Computed values

With r2SCAN+rVV10, we obtain for InSbO4 in No. 65 a V/N of 12 Å³/atom.
With r2SCAN+U, we obtain for V2CrAlO8 in No. 2 a V/N of 11 Å³/atom.
With r2SCAN+rVV10, we obtain for VNbO5 in No. 75 a V/N of 13 Å³/atom.
With r2SCAN, we obtain for CaPtO2 in C2/m a V/N of 13 Å³/atom.
Calculations on Y3Te2Se2 in No. 12 with r2SCAN+rVV10 yield a V/N of 30 Å³/atom.
Calculations on Sc2Co2Ca5O12 in No. 5 with r2SCAN+U yield a V/N of 12 Å³/atom.
Calculations on Co2CuO4 in No. 141 with r2SCAN+U yield a V/N of 9 Å³/atom.
With r2SCAN+rVV10, we obtain for InGaSe3 in P61 a V/N of 27 Å³/atom.
With r2SCAN, we obtain for LuCuO2 in P63/mmc a V/N of 14 Å³/atom.
Calculations on Th4C3 in No. 221 with PBEsol yield a V/N of 21 Å³/atom.
Calculations on Li2CaO in P4/nmm with r2SCAN yield a V/N of 17 Å³/atom.
With r2SCAN, we obtain for MnSe in P63/mmc a V/N of 20 Å³/atom. When MnSe (P63mc) is measured, the volume is 24.70 Å³/atom (diffraction).
Calculations on Hg2Mg2Te3I2 in No. 119 with rev-vdW-DF2 yield a V/N of 37 Å³/atom.
Calculations on CdI2-type IrTe2 with r2SCAN+D4 yield a V/N of 24 Å³/atom. In the lab, IrTe2 (C2) shows a volume of 23.77 Å³/atom (100 K, diffraction).
Calculations on two-layer pseudowollastonite (CaSiO3) in No. 15 with r2SCAN yield a V/N of 13 Å³/atom. When it is measured, the volume is 13.27 Å³/atom (diffraction).
Calculations on Zr2MgN3 in No. 164 with r2SCAN yield a V/N of 12 Å³/atom.